DFT results

At the r2SCAN meta-GGA level, BaCoPtP2 (No. 119) (on the lattice of BaCoNiP2) (remark: without LO-TO splitting) shows a highest Γ-point phonon frequency of 393 1/cm.
At the HSE06 hybrid DFT level, ThCr2Si2-type SrCo2Si2 (remark: without LO-TO splitting) shows a highest Γ-point phonon frequency of 407 1/cm.
At the optB86b-vdW level, L21 NbRu2Al (+1.6% uniaxial strain along [001]) (remark: without LO-TO splitting) shows a highest Γ-point phonon frequency of 302 1/cm.
At the PET-OMat-S (machine-learned potential) level, TiHf2Ga (P4/mmm) (remark: without LO-TO splitting) shows a highest Γ-point phonon frequency of 211 1/cm.
At the DFT (PBEsol) level, Pb3Ge4 (No. 166) (remark: without LO-TO splitting) shows a highest Γ-point phonon frequency of 235 1/cm.
At the DFT (PBEsol) level, SrCaSSe (R3m) (remark: without LO-TO splitting) shows a highest Γ-point phonon frequency of 234 1/cm.
At the DFT (PBEsol) level, HfW3C2As2 (No. 156) (remark: without LO-TO splitting) shows a highest Γ-point phonon frequency of 652 1/cm.
At the DFT (PBEsol) level, AgCuHgGeTe4 (No. 82) (remark: without LO-TO splitting) shows a highest Γ-point phonon frequency of 215 1/cm.
At the PET-OMat-S (machine-learned potential) level, NbP2 (C2/m) (+3.6% uniaxial strain along [010]) (remark: without LO-TO splitting) shows a highest Γ-point phonon frequency of 404 1/cm.
At the optPBE-vdW level, Y2PdAg (P4/mmm) (remark: without LO-TO splitting) shows a highest Γ-point phonon frequency of 165 1/cm.
According to vdW-DF3-opt2, ordered In2Sb0.5P0.5Bi (No. 82) (remark: without LO-TO splitting) has a highest Γ-point phonon frequency of 281 1/cm.
At the rVV10 level, VSnS2Se2 (No. 164) (on the lattice of NbSnS2Se2) (remark: without LO-TO splitting) shows a highest Γ-point phonon frequency of 337 1/cm.
According to DFT (PBEsol), Cd4SSe2Te (Amm2) (remark: without LO-TO splitting) has a highest Γ-point phonon frequency of 250 1/cm.
At the DFT (PBEsol) level, Ag2ZnSiS4 (No. 121) (remark: without LO-TO splitting) shows a highest Γ-point phonon frequency of 501 1/cm.
At the PET-OMat-S+D3(BJ) (machine-learned potential) level, As2S3 (Pnma) (remark: without LO-TO splitting) shows a highest Γ-point phonon frequency of 387 1/cm.
At the HSE06 hybrid DFT level, AuLiCuPSe4 (I-4) (+1% uniaxial strain along [001]) (remark: without LO-TO splitting) shows a highest Γ-point phonon frequency of 415 1/cm.
At the SevenNet-l3i5 (machine-learned potential) level, CrNi2 (P63/mmc) (remark: without LO-TO splitting) shows a highest Γ-point phonon frequency of 343 1/cm.
According to r2SCAN meta-GGA, ordered In0.2Al0.8As0.2Sb0.8 (No. 160) (remark: without LO-TO splitting) has a highest Γ-point phonon frequency of 354 1/cm.
According to DFT (PBEsol), Au5AgGa (P4/mmm) (remark: without LO-TO splitting) has a highest Γ-point phonon frequency of 204 1/cm.
At the PET-OMat-S+D3(BJ) (machine-learned potential) level, KLi2As (No. 160) (remark: without LO-TO splitting) shows a highest Γ-point phonon frequency of 454 1/cm.
At the r2SCAN meta-GGA level, AuCuSb (No. 216) (remark: without LO-TO splitting) shows a highest Γ-point phonon frequency of 148 1/cm.
According to DFT (PBEsol), YCuSTe (No. 166) (remark: without LO-TO splitting) has a highest Γ-point phonon frequency of 301 1/cm.
According to DFT (PBEsol), Pd4Ga (No. 65) (on the lattice of Pd4Si) (remark: without LO-TO splitting) has a highest Γ-point phonon frequency of 276 1/cm.
According to DFT (PBEsol), NaSrTeI (No. 160) (remark: without LO-TO splitting) has a highest Γ-point phonon frequency of 155 1/cm.
According to MACE-MPA-0 (machine-learned potential), Al4NSb3 (I-42m) (remark: without LO-TO splitting) has a highest Γ-point phonon frequency of 504 1/cm.
According to DFT (PBEsol), ordered Zn0.4Cd0.6S0.4Te0.6 (No. 44) (remark: without LO-TO splitting) has a highest Γ-point phonon frequency of 292 1/cm.
At the vdW-DF-cx level, NbPt2 (No. 191) (at 12 GPa) (remark: without LO-TO splitting) shows a highest Γ-point phonon frequency of 210 1/cm.
At the DFT (PBEsol) level, W2MnCr3 (No. 38) (remark: without LO-TO splitting) shows a highest Γ-point phonon frequency of 308 1/cm.
At the HISS level, ordered Hg0.5Zn0.5Te (No. 122) (at 3 GPa) (remark: without LO-TO splitting) shows a highest Γ-point phonon frequency of 204 1/cm.
According to r2SCAN meta-GGA, AgNi5 (No. 47) (remark: without LO-TO splitting) has a highest Γ-point phonon frequency of 276 1/cm.
At the WC level, La2AgSi (No. 225) (remark: without LO-TO splitting) shows a highest Γ-point phonon frequency of 189 1/cm.
According to HSE06+D3, NO2 (Im-3) (at 3 GPa) (remark: without LO-TO splitting) has a highest Γ-point phonon frequency of 1951 1/cm. Experimentally, NO2 (Im-3) at ambient pressure has a highest zone-centre phonon of 1724 cm⁻¹ (Raman).